Ba2TiRuO6 (C2/m)
functional: PBE
average volume per atom: 13.6 Å^3/atom

lanthanum aluminum arsenide (La₂AlAs₃) (No. 187), pressure: 0.5 GPa
functional: PET-OMAD-S (machine-learned potential)
average volume per atom: 25.3 Å^3/atom

magnesium cadmium zinc oxide (MgCdZn₄O₆) (No. 8)
functional: r2SCAN
average volume per atom: 12.5 Å^3/atom

Pt2PdNiSi4 (Pm)
functional: MACE-MPA-0 (machine-learned potential)
average volume per atom: 14.4 Å^3/atom

wurtzite GaN
functional: PBEsol
average volume per atom: 11.5 Å^3/atom
experiment: volume = 11.52 Å³/atom (diffraction)

rutile SnO2 (P42/mnm), -0.75% biaxial strain in the (110) plane
functional: LDA
average volume per atom: 12.0 Å^3/atom
experiment: unstrained SnO2 (P42/mnm): volume = 11.92 Å³/atom (diffraction)

TaNb3As2Bi2 (Pmm2)
functional: PBEsol
average volume per atom: 19.8 Å^3/atom

tantalum germanide (TaGe) (No. 216)
functional: PW91
average volume per atom: 25.1 Å^3/atom

NbTiV2Si4 (Pmmm), -2% biaxial strain in the (010) plane
functional: PET-OMat-S (machine-learned potential)
average volume per atom: 13.9 Å^3/atom

ordered Hf₀.₅Ti₀.₅Si₂ (No. 38), (001)-plane biaxial strain: -3%
functional: PW91
average volume per atom: 15.0 Å^3/atom

ordered PbSnSe₁.₅S₀.₅ (No. 139), pressure: 2 GPa
functional: r2SCAN
average volume per atom: 26.8 Å^3/atom

ordered Sn₀.₂₅Si₀.₇₅O₂ (No. 5), (001)-plane biaxial strain: -1%
functional: rigid-ion Morse (force field)
average volume per atom: 14.5 Å^3/atom

ordered PbZr₀.₅Ti₀.₅O₃ (No. 123)
functional: MACE-MPA-0 (machine-learned potential)
average volume per atom: 13.8 Å^3/atom

ordered ZnS₀.₅Se₀.₅ (No. 186)
functional: PBE
average volume per atom: 22.0 Å^3/atom

tin silicide (SnSi₂) (No. 156)
functional: PET-OMat-S (machine-learned potential)
average volume per atom: 25.2 Å^3/atom

calcite-type CdCO₃
functional: r2SCAN
average volume per atom: 11.5 Å^3/atom
experiment: volume = 11.39 Å³/atom (diffraction)

SiGe (Pmma)
functional: rSCAN
average volume per atom: 21.4 Å^3/atom

Sn3SiO8 (P2), +3% uniaxial strain along [100]
functional: PBEsol
average volume per atom: 10.9 Å^3/atom

Ba3Sc2S6 (I4/mmm)
functional: PBE
average volume per atom: 28.4 Å^3/atom

IrRh2 (P-3m1)
functional: PBE
average volume per atom: 14.2 Å^3/atom

barium copper ruthenium arsenide (BaCuRuAs₂) (No. 119)
functional: r2SCAN
average volume per atom: 21.4 Å^3/atom

hafnium nickel silicide (HfNi₂Si₂) (No. 139), +1% [001] uniaxial strain
functional: MACE-MPA-0 (machine-learned potential)
average volume per atom: 13.7 Å^3/atom

Li2BiNbO6 (R-3), at 8 GPa
functional: PBE
average volume per atom: 10.9 Å^3/atom

LiPd7 (Fm-3m)
functional: RPBE
average volume per atom: 15.4 Å^3/atom